Compound & Symmetry & System & Theory & Remark & Result & experiment \\
\hline
Sc2TiInN & P4/mmm & - & r2SCAN & - & density 5.299 g/cc; mean nearest-neighbor separation 2.345 Å; average bond length from Ti to its 2 closest atoms 2.100 Å; average bond length from Sc to its 2 closest atoms 2.230 Å & - \\
MoS2Se6Ti2W & Pmm2 & +2% biaxial strain parallel to (010), zero out-of-plane strain & r2SCAN+D3(BJ) & - & density of states within about 0.4 eV of the Fermi energy 0.507 states/eV per atom; strain energy per atom 10.39 meV/atom; avg. in-plane stress (+ = tension) 3.877 GPa & - \\
AgPt2Zn & Pmm2 & - & rSCAN & doubtful: it includes the strain energy of another functional's geometry & formation energy -0.22 eV atom⁻¹ & - \\
Ba3MgC4N8 & R-3m & - & PBEsol & doubtful: the cell and its end members may not have kept one structure & mixing energy relative to MgCN2 and BaCN2 in the R-3m structure 71.05 meV/atom & - \\
Mg2PtAg & Fm-3m & - & HSE12s & - & theoretical band-gap energy 0.00 eV & - \\
CoO & P4_2/mmc & in the unit cell of CrO & PBEsol & - & net magnetic moment μ 0.53 μB/atom & - \\
wurtzite-stannite Ag2S4SiZn & - & - & r2SCAN & - & mean electronic dielectric constant ε∞ 5.812; polarization-averaged long-wavelength refractive index 2.411 & - \\
Ga5InSb6 & P3m1 & - & r2SCAN+D3(BJ)+SOC & - & formation energy -0.20 eV atom⁻¹ & - \\
GaIn3SSe2Te & Cm & - & SevenNet-0+D3(BJ) (machine-learned potential) & - & formation energy -0.45 eV atom⁻¹ & - \\
HfSiO4 & I41/amd & +2% biaxial strain in the (100) plane & OFR2 & - & strain energy per atom 13.78 meV/atom; avg. in-plane stress (+ = tension) 10.25 GPa & - \\
CGe3Si2Sn2 & Amm2 & uniaxially strained by -1.5% along [001] & HSE06 & - & strain energy per atom 1.513 meV/atom; σ (uniaxial, tension positive) -1.502 GPa & - \\
PdS2V & R-3m & - & r2SCAN & - & ρab (phonon-limited, 300 K) 23.53 uOhm cm; phonon resistivity ρph parallel to c at T = 300 K 105.6 uOhm cm; electron-phonon coupling constant λ 0.249; mean free path of electrons at 300 K 8.551 nm & - \\
Ag3In & I4/mmm & - & AM05 & - & formation energy -0.06 eV atom⁻¹ & - \\
AlAuInSc & Pmmm & in the unit cell of ScInGaAl & HSE06 & - & density of states within about 0.2 eV of the Fermi energy 0.345 states/eV per atom & - \\
wurtzite MgSe & - & uniaxially strained by +1.5% along [1-100] & r2SCAN & - & lowest optical phonon frequency at Γ (imaginary shown as negative) 60.60 cm⁻¹ & - \\
B4N3P & Pm & - & LAK & - & harmonic mean of the directional hole effective masses 0.300 mₑ & - \\
HfO4Pb2 & P4_2/mbc & in the unit cell of Sn2HfO4 & N12 & - & theoretical band-gap energy 2.25 eV & - \\
MgCd7SSe7 & P3m1 & - & r2SCAN+rVV10 & - & effective mass of electrons 0.12 mₑ & - \\
NbNiSi & P6_3mc & - & PBEsol & - & formation energy -0.63 eV atom⁻¹ & - \\
In2Te5 & I4/m & -3% biaxial strain in the (001) plane & PBEsol & - & cell volume per atom 31.6 Å^3/atom & unstrained In2Te5 (C2/c): volume 35.19 Å³/atom (diffraction) \\
CuHf2Sb3 & P-4m2 & - & rSCAN & - & density of states within about 0.2 eV of the Fermi energy 0.484 states/eV per atom & - \\
HfO10Ta2W & P4 & in the unit cell of HfV2WO10 & HSE06 & without LO-TO splitting & top zone-centre optical mode 1042 cm⁻¹ & - \\
BaNa2Sb2Sr & P-4m2 & - & HISS & - & theoretical Eg^dir 2.237 eV; harmonic mean of the directional hole effective masses 1.067 mₑ; modulus of rigidity (Hill average) 11.98 GPa; Hill Young's modulus EH 30.97 GPa; single-crystal elastic constant C11 41.11 GPa; single-crystal elastic constant C12 19.21 GPa & - \\
KO2Ta & P6_3/mmc & - & PBEsol & doubtful & static relative permittivity 11.2 & - \\
Br2HY & P6_3/mmc & -1.2% (0001) biaxial strain & r2SCAN+D3(BJ) & - & theoretical Eg^dir 4.181 eV & - \\
HfIrMgZn & F-43m & - & optPBE-vdW & - & cell volume per atom 16.9 Å^3/atom & - \\
GeLaZn & P-6m2 & - & LDA & - & density of states within about 0.4 eV of the Fermi energy 0.657 states/eV per atom & - \\
GaNaO2 & R-3m & - & r2SCAN & without LO-TO splitting & top zone-centre optical mode 580 cm⁻¹ & - \\
FeGaHfIr & F-43m & - & PBEsol & - & bulk modulus B 220 GPa & - \\
WMo2Ru5 & Fmm2 & - & r2SCAN & - & room-temperature resistivity 26.9 uOhm cm & - \\
Cl3I3Lu2 & P-6 & - & SG4 & doubtful: it includes the strain energy of another functional's geometry & formation energy -1.74 eV atom⁻¹ & - \\
VAg3 & Pm-3m & - & r2SCAN+rVV10 & - & formation energy 0.27 eV atom⁻¹ & - \\